First-principles data

Formula & Symmetry & Case & Theory & Volume per atom [Å3/atom] & experimental value \\
\hline
Mg2ZrNi4Ge & P4/mmm & - & DFT (r2SCAN) & 13.9 & - \\
orthorhombic Al$_6$CoNi$_3$Pt$_2$ & Amm2 & - & DFT (r2SCAN) & 12.6 & - \\
orthorhombic ordered Sn$_{0.25}$Ge$_{0.75}$S & Pmmm & - & DFT (r2SCAN) & 20.8 & - \\
RbKHgSb & P-6m2 & - & MS-B86bl & 41.2 & - \\
LaPtIn4Ga2 & P4/mmm & -1.5% biaxial strain in the (001) plane & DFT (r2SCAN) & 22.5 & - \\
MgAu2Ga & P63/mmc & - & SevenNet-l3i5 (machine-learned potential) & 18.9 & volume 17.91 Å³/atom (297 K, diffraction) \\
rhombohedral Au$_3$Mg$_4$Ge & R-3m & - & DFT-PBEsol & 17.6 & - \\
alpha-B & - & +0.8% biaxial strain in the (11-20) plane & hybrid DFT (HSE06) & 7.2 & unstrained B (R-3m): volume 7.32 Å³/atom (diffraction) \\
tetragonal Zn$_2$Ir$_2$La & I4/mmm & - & SevenNet-l3i5 (machine-learned potential) & 19.1 & - \\
monoclinic ordered In$_{0.5}$Ga$_{0.25}$Al$_{0.25}$Sb$_{0.5}$As$_{0.5}$ & Cm & - & DFT-PBEsol & 28.4 & - \\
cubic perovskite SrSiO$_3$ & - & -1% biaxial strain in the (001) plane & PET-OMAD-S (machine-learned potential) & 9.6 & unstrained SrSiO3 (C2/c): volume 14.87 Å³/atom (293 K, diffraction) \\
Au2Al3 & P-3m1 & - & DFT (r2SCAN) & 17.7 & - \\